crystal & space group & case & lab value & theory & remark & result \\
\hline
W & Im-3m & - & bulk modulus 300 GPa (single crystal, from single-crystal elastic constants) & RPBE & - & bulk modulus 295 GPa \\
LiNiSnO4 & Imma & - & - & PBE+U & - & lattice constant a 5.817 Å; lattice constant b 6.214 Å; lattice constant c 8.854 Å \\
corundum-type dirhodium trioxide & - & -0.8% biaxial strain in the (0001) plane & unstrained Rh2O3 (I, R-3c): band gap 1.4 eV & DFT-r2SCAN & - & computed band gap 1.06 eV \\
tungsten niobium chromium nitride W$_2$NbCrN$_4$ & P3m1, #156 & -1% biaxial strain in the (0001) plane & - & DFT-r2SCAN & - & density of states within about 0.4 eV of the Fermi level 0.450 states/eV per atom; mean in-plane stress, positive in tension -7.849 GPa \\
cobalt monoboride (CoB) & Pnma, #62 & -3.6% uniaxial strain along [100] & unstrained CoB (Pnma): volume 7.86 Å³/atom (diffraction) & DFT (LDA) & - & volume 7.3 Å³ per atom \\
B20 AlPt & - & - & band gap 0 eV (cubic chiral B20 (FeSi type), metallic, no gap) & DFT-PBE & - & computed band gap 0.00 eV \\
ordered Hf$_{0.25}$Ti$_{0.75}$O$_2$ & P$\bar{4}$m2, #115 & on the lattice of HfZr3O8 & - & DFT (LDA) & - & computed band gap 1.77 eV \\
ordered LuSi$_{0.5}$Ge$_{0.5}$ & Pmn2$_1$, #31 & - & - & SevenNet-l3i5 (machine-learned potential) & - & shear modulus (Hill average) 41.89 GPa; Young's modulus (Hill average) 109.5 GPa \\
yttrium orthotantalate (YTaO$_4$) & Imm2, #44 & - & YTaO4 (P2/c): volume 12.21 Å³/atom (diffraction) & DFT-PBEsol & - & volume 21.7 Å³ per atom \\
ordered MoS$_{1.5}$Se$_{0.5}$ & P3m1, #156 & - & - & vdW-DF-cx & - & hole mass (harmonic mean over directions) 0.828 m_e \\
ordered Cd$_{0.25}$Hg$_{0.75}$Cl$_2$ & P$\bar{4}$2m, #111 & - & - & PET-OMat-S+D3(BJ) (machine-learned potential) & - & volume 27.8 Å³ per atom \\
FePtNi$_6$ intermetallic & Cmcm, #63 & +0.75% biaxial strain in the (010) plane & - & DFT-PBEsol & - & density of states within about 0.4 eV of the Fermi level 1.175 states/eV per atom; spin polarisation near the Fermi level -52.87 %; largest spin moment on one atom 2.866 μB; energy relative to the unstrained cell 1.697 meV/atom; mean in-plane stress, positive in tension 3.141 GPa \\
ordered In$_{0.75}$Ga$_{0.25}$Se & - & two-dimensional structure, +4.8% uniaxial strain in its plane, at right angles to a shortest lattice vector & - & HSE06@PBE & - & computed smallest direct gap 1.810 eV \\
Hf4S7Se & P3m1 & - & - & PBE+D3(BJ) & doubtful & static dielectric constant 31.6 \\
Ba2YInSe5 & Cmc21 & -0.5% biaxial strain in the (001) plane & - & DFT (LDA) & - & electron effective mass 0.20 electron masses \\
CuZn intermetallic & R$\bar{3}$m, #166 & - & CuZn (Pm-3m): volume 12.77 Å³/atom (diffraction) & DFT-PBEsol & - & volume 12.4 Å³ per atom \\